DFT results

1. rhenium lead manganese oxide (Re6Pb2MnO18) (R-3m, No. 166): DFT (r2SCAN) highest spin moment of any atom 4.690 Bohr magnetons
2. Sr2TiVO6 (P4/mmm): HSEsol highest spin moment of any atom 1.038 Bohr magnetons
3. ZrCoSi (Pnma): DFT-PBE highest spin moment of any atom 0.000 Bohr magnetons
4. silver cobalt tin oxide (Ag2CoSnO4) (C2/m, No. 12), AFM stacking of FM (001) layers: DFT (LDA) highest spin moment of any atom 2.568 Bohr magnetons
5. strontium manganese tantalum oxide (SrMn2Ta2O9) (Cmc21, No. 36): PBE+U highest spin moment of any atom 3.950 Bohr magnetons
6. hafnium nickel antimonide (HfNiSb) (Pnma, No. 62): DFT-PBE highest spin moment of any atom 0.000 Bohr magnetons
7. TiFeBiPbO6 (Imm2, No. 44), +2% equibiaxial strain in (001): DFT (r2SCAN) highest spin moment of any atom 4.031 Bohr magnetons, ΔE vs. the undeformed cell 5.226 meV per atom, avg. in-plane stress (+ = tension) 3.127 GPa
8. Fe2GaO4 (Imma), +0.5% biaxial strain in the (100) plane: WC highest spin moment of any atom 3.639 Bohr magnetons
9. Mn2CdGeO6 (P-3m1, No. 164), in the unit cell of CdMn2SiO6: optB88-vdW highest spin moment of any atom 3.384 Bohr magnetons
10. neodymium hafnium oxide (Nd2Hf2O7) (Fd-3m, No. 227): r²SCAN+D3(BJ) highest spin moment of any atom 2.894 Bohr magnetons; vs measured: ordered moment 0.62 μB (pyrochlore, powder, for Nd, 0.1 K, neutron diffraction)
11. chromium sulfide (CrS2) (P-3m1, No. 164): hybrid DFT (HSE06) highest spin moment of any atom 2.890 Bohr magnetons
12. EuY2O4 (Fd-3m): PBE+U highest spin moment of any atom 6.710 Bohr magnetons
13. AuCrO2 (C2/m): rSCAN highest spin moment of any atom 2.801 Bohr magnetons
14. Ni3TeO6 (R3, No. 146): DFT-PBEsol highest spin moment of any atom 1.460 Bohr magnetons; vs measured: ordered moment 2.03 μB (for Ni, neutron powder diffraction)
15. Hf2VTiO8 (Pmm2): hybrid DFT (HSE06) highest spin moment of any atom 0.835 Bohr magnetons
16. cesium vanadium bromide (CsVBr3) (P63/mmc, No. 194), +1.5% equibiaxial strain in (10-10): RPBE (remark: not the ground state) highest spin moment of any atom 2.503 Bohr magnetons; vs measured: unstrained CsVBr3 (CsNiCl3 type, P63/mmc): ordered moment 1.8 μB (for V, extrapolated to 0 K, neutron diffraction)